Calculated properties

crystal	symmetry	system	theory	remark	result	experiment
IrNiSi	F-43m	(110) surface, 7.7 Å film	HSE06	-	work function 5.13 eV	-
full-Heusler MnCo2Al	-	-	HSE06	-	magnetic moment 1.32 μB/atom	net moment 1 μB/atom (at 4.2 K, by magnetometry, on a polycrystal)
CdHgSSe	Pmn21	neutral Hg-on-Cd antisite, 32-atom cell	HSE06	-	computed widest gap near the Fermi level 0.786 eV; computed gap between filled and empty levels 0.786 eV	-
Ru2PtCuAl2	Cmmm	(100) surface, 8.3 Å film	r2SCAN+D3(BJ)-ATM+SOC	-	density of states within about 0.2 eV of the Fermi level 0.915 states/eV per atom	-
hexagonal Co-Pt-Ni compound Co4PtNi(11-20) surface	P6/mmm, no. 191	6.0 Å film	PET-OMat-S (machine-learned potential)	-	surface energy 2.00 J/m2	-
orthorhombic Sc2ZrNiCu2Ga3	Amm2, no. 38	-	r2SCAN	-	density of states within about 0.4 eV of the Fermi level 0.469 states/eV per atom	-
tetragonal Cs2TaBrI5	I4mm, no. 107	-	r2SCAN	-	density of states within about 0.4 eV of the Fermi level 0.759 states/eV per atom	-
trirutile Ta2VO6	-	Li dopant on a Ta site, 1 in 8	CAM-B3LYP	not the ground state	computed gap between filled and empty levels 5.137 eV; net spin moment of the cell 8 μB; largest spin moment on one atom 1.661 μB	-